{"formula": "LaCuS2", "sg": "#62", "case": "(100) surface plane, 21.5 Å thin film", "xc": "r2SCAN+SOC", "calculated minimum direct band gap [eV]": 2.005}
{"formula": "CrRu3", "sg": "#194", "case": "(0001) surface plane, 8.4 Å thin film", "xc": "SevenNet-0 (machine-learned potential)", "surface formation energy [J m-2]": 2.3}
{"formula": "Ti2CoAl3", "sg": "#194", "xc": "PBEsol", "bulk modulus B [GPa]": 139}
{"formula": "Cu2HgGeSTe3", "sg": "#8", "xc": "SCAN+rVV10", "remark": "doubtful: it includes the strain energy of another functional's geometry", "ΔHf [eV/atom]": -0.2}
{"formula": "Ga6Se5S", "case": "sheet", "xc": "HISS", "remark": "doubtful", "ionisation energy [eV]": 6.6}
{"formula": "Rb4KH5", "sg": "R-3m", "case": "neutral H vacancy (site 2 of 3), 40-atom cell, from the pure elements", "xc": "r2SCAN+D4", "defect formation energy [eV]": 1.1}
{"formula": "YInSe3", "sg": "#11", "xc": "r²SCAN", "electron effective mass [m₀]": 0.27}
{"formula": "Ba2TiRuO6", "sg": "P4/mmm", "case": "N substituting for O (next to 2 Ru), 1 in 18", "xc": "PBEsol", "energy of substitution [eV]": 2.2}
{"formula": "CaYS2", "sg": "P4/mmm", "xc": "PET-OMat-S (machine-learned potential)", "lowest optical phonon frequency at Γ (imaginary shown as negative) [cm^-1]": 118.5}
{"formula": "CsAuO", "sg": "#139", "xc": "r²SCAN", "average volume per atom [Å³ per atom]": 27, "lab value": "volume = 26.54 Å³/atom (diffraction)"}
{"formula": "Cu4TeSe5", "sg": "Pmmn", "case": "As substituting for Se (next to 4 Cu), 1 in 20", "xc": "PET-MAD-S 1.6 (machine-learned potential)", "energy of substitution [eV]": 1.0}
{"formula": "FeIr3", "sg": "Pm-3m", "case": "Ru substituting for Fe, 1 in 8", "xc": "r²SCAN", "DOS within ~0.4 eV of EF [states/eV per atom]": 0.860, "spin polarization near the Fermi level [%]": 15.55, "M_tot per cell [μB]": 26.88, "largest local spin magnetic moment μ_spin [μB]": 3.397}